First-principles data

Formula	Space group	Method	Atomic volume [Å³ per atom]	measured
Ti3Re2Ag	#123	r2SCAN+rVV10	15.7	-
Y16CuSi31	#42	r2SCAN	19.0	-
Ba2In2O5	#55	HSE06	16.3	Ba2In2O5 (Ima2): volume = 16.97 Å³/atom (diffraction)
Ni3Ir	#139	r2SCAN	11.6	-
NiPdTe	#129	r2SCAN	16.9	-
Ga2SeS	P-3m1	r2SCAN+rVV10	23.1	-
MnSnSb2O8	Cmmm	r2SCAN	11.9	-
GaTi7F24	#2	r2SCAN+U	13.5	-
ScAsTe	#129	r2SCAN+rVV10	22.1	-
Hf2GaC	P63/mmc	r2SCAN	16.2	-
TaReSi	#189	r2SCAN+rVV10	14.6	-
Cu7Ge	#11	r2SCAN	11.9	-